Calculated properties

Calculations on Li2Ni3TeO8 [R-3m] with r2SCAN yield a maximum local spin moment of 1.210 μ_B.
With HSE06, we obtain for a sheet of SnS2 an E_vac − E_CBM of 4.9 eV.
With PBE, we obtain for ReBiO4 [Cmcm] (-3% uniaxial strain along [001]) an electronic DOS in a window of about ±0.4 eV centered on the Fermi energy of 0.226 states/eV per atom.
Calculations on ScVSi2 [Pmc2_1] (+4.5% uniaxial strain along [001], other dimensions held) with r2SCAN yield an electronic DOS in a window of about ±0.2 eV centered on the Fermi energy of 0.372 states/eV per atom.
Calculations on GeSi3C4 [Pmm2] (-2% biaxial strain in the (001) plane) with GFN1-xTB (tight binding) (remark: doubtful: it relaxed to a cell whose proportions differ from the given one's by over 8%) yield an atomic volume of 12 Å3/atom.
With PBE+U, we obtain for Gd2Au2Al6Si3 [I4mm] a net spin moment of 1.1 μ_B/atom.
With PET-OMat-S (machine-learned potential), we obtain for LiAlS2 [R3m] (on the lattice of LiAlSe2) a softest optical mode frequency at q = 0 (negative if unstable) of 99.93 cm-1.
Calculations on NaLiMg2F6 [Amm2] (at 10 GPa) with PBEsol yield an atomic volume of 9 Å3/atom.
With SevenNet-l3i5 (machine-learned potential), we obtain for Bh CoPt an enthalpy of formation of 0.0 eV per atom. When CoPt (P4/mmm) is measured, the formation enthalpy is -26.8 kJ/mol (ordered).
Calculations on MgGeO2 [P4mm] with LAK yield a hole effective mass mh* harmonically averaged over directions of 1.264 m0.
With r2SCAN, we obtain for Ga4AlAsPSb3 [P1] (P1 order with 80% unlike pairs) an enthalpy of formation of -0.3 eV per atom.
With LDA, we obtain for Ge2C3 [R3m] (at 6 GPa) an atomic volume of 10 Å3/atom.
Calculations on BaAlSiH [P3m1] (-2.4% biaxial strain in the (0001) plane) with PBEsol yield an atomic volume of 20 Å3/atom.
With PW91, we obtain for AgGaOS [Pmm2] (-1.2% biaxial strain in the (010) plane) an atomic volume of 18 Å3/atom.
Calculations on W2MoO9 [P4/mmm] with r2SCAN yield a calculated smallest direct gap of 0.922 eV.
Calculations on CoPtGeSi [P4mm] with LDA yield an electronic DOS in a window of about ±0.2 eV centered on the Fermi energy of 0.637 states/eV per atom and a mean Fermi speed of 3.011 10⁵ m/s.
Calculations on Na2GeO3 [Cmc2_1] with LDA yield an atomic volume of 13 Å3/atom. As measured, Na2GeO3 (Cmc21) has a volume of 13.83 Å³/atom (diffraction).
Calculations on tetragonal perovskite PbTiO3 with PBE0 yield a calculated energy gap of 3.9 eV.
With PBEsol, we obtain for cubic CsSnI3 [Pm-3m] a calculated smallest direct gap of 0.155 eV.
With Stillinger-Weber (force field), we obtain for HgZn3Te4 [P3m1] a Hill shear modulus of 18.53 GPa, a VRH-averaged elastic modulus E of 49.42 GPa, an elastic stiffness coefficient c11 of 78.80 GPa, an elastic stiffness coefficient c12 of 38.47 GPa, an elastic stiffness coefficient c13 of 34.13 GPa and an elastic stiffness coefficient c33 of 74.86 GPa.
Calculations on SbCoO3 [Pnma] with PBE+U yield a maximum local spin moment of 2.680 μ_B.
Calculations on delta-HfN with PBE yield an atomic volume of 12 Å3/atom. Experimentally, it has a volume of 11.53 Å³/atom (diffraction).
With PBE, we obtain for Pb2ZrTiO6 [Amm2] a lattice parameter a of 4.026 Å, a b lattice parameter of 8.028 Å, a unit cell dimension c of 8.880 Å, a mass density of 7.515 g/cm³ and a mean nearest-neighbour (NN) spacing of 2.039 Å.
With PBEsol, we obtain for gamma-CuTi-type TiAg an atomic volume of 16 Å3/atom. Measurements on TiAg (P4/mmm) find a volume of 17.17 Å³/atom (diffraction).
Calculations on wurtzite InP [P63mc] (+1.6% uniaxial strain along [1-100], other dimensions held) with HSE06@PBE yield a calculated smallest direct gap of 1.299 eV. Measurements on InP (P63mc) find a band gap of 1.42 eV (nanostructure, 300 K, photoluminescence).
Calculations on face-centered cubic Pt with revPBE yield an electronic DOS in a window of about ±0.2 eV centered on the Fermi energy of 1.924 states/eV per atom, a mean Fermi speed of 3.928 10⁵ m/s, a Hill shear modulus of 55.45 GPa, a VRH-averaged elastic modulus E of 154.1 GPa, an elastic stiffness coefficient c11 of 287.5 GPa and an elastic stiffness coefficient c12 of 205.2 GPa. In experiments on it, the shear modulus is 62 GPa, the Young's modulus is 171 GPa (fcc, 293 K, static), the C11 is 347 GPa (fcc) and the C12 is 251 GPa (cubic, single crystal, 298 K).
Calculations on layered perovskite Sr2MoO4 with r2SCAN (remark: without LO-TO splitting) yield a maximum zone-center phonon frequency (no LO-TO splitting) of 685 cm-1.
Calculations on BaNi2Sb2O8 [R3] with PBEsol yield an atomic volume of 14 Å3/atom.
Calculations on 1T-SnSe2 [P-3m1] (+1.5% uniaxial strain along [11-20]) with HSE06@PBE yield a calculated energy gap of 0.8 eV. In the lab, unstrained SnSe2 (P-3m1) shows a band gap of 1.2 eV (300 K, optical absorption).
With r2SCAN, we obtain for Ba2AlTaO6 [Fm-3m] a calculated energy gap of 4.0 eV.
With CHGNet 0.3.0 (machine-learned potential), we obtain for alpha-ThSi2-type LaSi2 [I41/amd] an atomic volume of 22 Å3/atom.
Calculations on L21 VFe2Al with PBEsol (remark: without LO-TO splitting) yield a maximum zone-center phonon frequency (no LO-TO splitting) of 390 cm-1.